First-principles data

Cd2SnSiAs4 (space group I-4, No. 82)
functional: r²SCAN+D3(BJ)
calculated E_gap: 0.51 eV

antimony tribromide (SbBr3) (space group P-1, No. 2)
functional: HSE06+D3(BJ)
calculated E_gap: 3.47 eV

PdTl2F6 (space group Fm-3m)
functional: r²SCAN+SOC
calculated E_gap: 1.93 eV

ordered AlP0.8Sb0.2 (space group R3m, No. 160), +1% equibiaxial strain in (0001), other strain components zero
functional: HSEsol
calculated E_gap: 0.59 eV

AlCrO2Cl2 (space group Pmm2)
functional: HSE06+D3
calculated E_gap: 3.76 eV

β-lithium aluminide, +2.25% equibiaxial strain in (110), other strain components zero
functional: HSE12
calculated E_gap: 0.00 eV
observed: unstrained LiAl (NaTl type, Fd-3m): band gap = 0 eV (metallic, no gap)

V2Pt (space group Fmmm, No. 69)
functional: PBEsol+SOC
calculated E_gap: 0.00 eV

ordered Ga0.75Al0.25P (space group R3m, No. 160), under uniaxial strain of -1.6% in the [0001] direction
functional: HSE06
calculated E_gap: 2.11 eV

ordered Zn0.8Hg0.2O (space group I4/m, No. 87)
functional: AM05
calculated E_gap: 0.00 eV

IrPt2Zn (space group P4/mmm, No. 123)
functional: HSE06
calculated E_gap: 0.00 eV

Bi2ZrO5 (space group Cmc2_1, No. 36)
functional: optB86b-vdW
calculated E_gap: 2.66 eV

CaZrO3 (space group R3c)
functional: HSE06
calculated E_gap: 6.13 eV

LaInF6 (space group Fm-3m, No. 225)
functional: BEEF-vdW
calculated E_gap: 5.70 eV

calcium nitride fluoride (Ca2NF) (space group R-3m, No. 166)
functional: HSE06
calculated E_gap: 3.05 eV

YCu (space group Pm-3m, No. 221)
functional: optB88-vdW
calculated E_gap: 0.00 eV
observed: band gap = 0 eV (B2 (CsCl type), a metal, no gap)

Ti4ZnCoN2 (space group Amm2), -2.4% biaxial strain in the (010) plane
functional: PBEsol
calculated E_gap: 0.00 eV

Mg6La4LiAg (space group Fmm2)
functional: HSE06
calculated E_gap: 0.00 eV

Sr2Cu2InSi (space group P4mm, No. 99)
functional: HSE06
calculated E_gap: 0.00 eV

HfWN2 (space group P-6m2, No. 187)
functional: HSE06
calculated E_gap: 0.00 eV

CaYCo2Ge2 (space group C2/m)
functional: N12
calculated E_gap: 0.00 eV

Y2Fe4SnSi3 (space group Amm2, No. 38)
functional: HSE06
calculated E_gap: 0.00 eV

Ag2AlBS4 (space group I-4, No. 82), biaxially strained by +0.75% in the (001) plane
functional: PBEsol0
calculated E_gap: 3.81 eV

CsRb5Au2Br4 (space group C2/m, No. 12), biaxially strained by -0.5% in the (001) plane
functional: evGW@r²SCAN
calculated E_gap: 6.01 eV

CdZn3Se4 (space group R3m), -2.4% biaxial strain in the (11-20) plane
functional: evGW0@r²SCAN
calculated E_gap: 2.13 eV
observed: CdZn3Se4 (alloy, F-43m): band gap = 2.46 eV (film, 15 K, photoluminescence)